We ran SevenNet-l3i5 (machine-learned potential) on tetragonal PtCo$_2$Ti (space group P4/mmm, no. 123) and found that its B$_0$ is 204 GPa. When Sn2Se3 (space group R-3m) is calculated with rVV10, the cell volume per atom is 27.1 A^3/atom. When B19 IrMo (space group Pmma, no. 51) (-1% uniaxial strain along [001]) is calculated with r²SCAN, the cell volume per atom is 14.6 A^3/atom. When unstrained IrMo (Pmma) is measured, the volume is 14.64 Å³/atom (diffraction). We ran r²SCAN on Au2AgCu (space group Cmmm) and found that its electron-phonon resistivity at 300 K is 3.9 micro-ohm cm. We ran r²SCAN on YTeH (space group P-6m2) (-1.2% uniaxial strain along [0001]) and found that its cell volume per atom is 19.5 A^3/atom. When tetragonal AgTiZr (space group P4/mmm, no. 123) is calculated with HSE (remark: without LO-TO splitting), the highest Γ-point phonon frequency is 268 1/cm. When rock-salt CdS (space group Fm-3m) (+3% uniaxial strain along [001]) is calculated with PBEsol+D3(BJ), the lowest zone-center optical phonon frequency (negative if imaginary) is 93.82 1/cm. When monoclinic ScTlCl$_2$F$_4$ (space group C2/m, no. 12) is calculated with GGA-PBEsol, the arithmetic mean of the Voigt and Reuss shear moduli is 17.36 GPa, the Young's modulus E in the Hill approximation is 39.18 GPa, the Poisson's ratio (Hill) is 0.128, the polycrystalline longitudinal elastic wave velocity v$_l$ is 3.012 km s⁻¹ and the speed of sound (shear waves, polycrystal) is 1.967 km s⁻¹. We ran HISS on tetragonal Ga$_2$Mn$_2$YC (space group P4/mmm, no. 123) (-1% uniaxial strain along [100]) and found that its computed E$_g$ is 0.00 eV. We ran r2SCANh on AlGa3O4 (space group C2) and found that its computed E$_g$ is 3.51 eV. We ran SG4 on monoclinic ordered Sn$_{0.25}$Ge$_{0.375}$Si$_{0.375}$ (space group Cm, no. 8) (remark: doubtful: the gap is so narrow that the bands may be crossed or inverted) and found that its computed E$_g$ is 0.07 eV. When argyrodite Li$_6$PO$_5$Cl is calculated with SOGGA, the cell volume per atom is 10.6 A^3/atom.